When Sc2InAl2N5 [R-3m] is calculated with MS2, the computed band gap is 1.21 eV. Measurements on unstrained RuB2 (Pmmn) find a band gap of 0 eV (a metal, no gap). We ran optB86b-vdW on RuB2 [Pmmn] (+1% biaxial strain in the (010) plane) and found that its computed band gap is 0.00 eV. In the lab, unstrained BeSe (F-43m) shows a band gap of 4.0 eV. When beryllium selenide [P4/nmm, no. 129] (uniaxial strain ε = +1% along [100]) is calculated with HISS, the computed band gap is 3.89 eV. We ran HSE06 hybrid DFT on RhIr2 [P-3m1, no. 164] and found that its computed band gap is 0.00 eV. Experimentally, Al0.5In0.5N (alloy, wurtzite, P63mc) has an optical gap of 2.56 eV (film, sputtered on sapphire, degenerate n-type 10^20-10^21 cm-3, Burstein-Moss shifted). We ran evGW0@r²SCAN on InAlN2 [R3m, no. 160] (biaxially strained by -1.5% in the (10-10) plane) and found that its computed band gap is 2.12 eV. When Bi2InS4Cl [C2/m, no. 12] is calculated with HSE06 hybrid DFT, the computed band gap is 2.44 eV. When CaSn2As [P4/mmm, no. 123] is calculated with DFT (PBEsol), the computed band gap is 0.00 eV. We ran r²SCAN+rVV10 on CaBeSi2As4 [I-4, no. 82] and found that its computed band gap is 1.09 eV. We ran DFT-LDA on MgCu [Cmcm, no. 63] and found that its computed band gap is 0.00 eV. As measured, unstrained In (I4/mmm) has a band gap of 0 eV (a metal, no gap). We ran HSE06 hybrid DFT on indium [I4/mmm, no. 139] (uniaxial strain ε = +1% along [001]) and found that its computed band gap is 0.00 eV. When Sc2Pb [P63/mmc] is calculated with TM, the computed band gap is 0.00 eV. When SrCuP [P6_3/mmc, no. 194] is calculated with HSEsol (remark: doubtful), the computed band gap is 0.54 eV.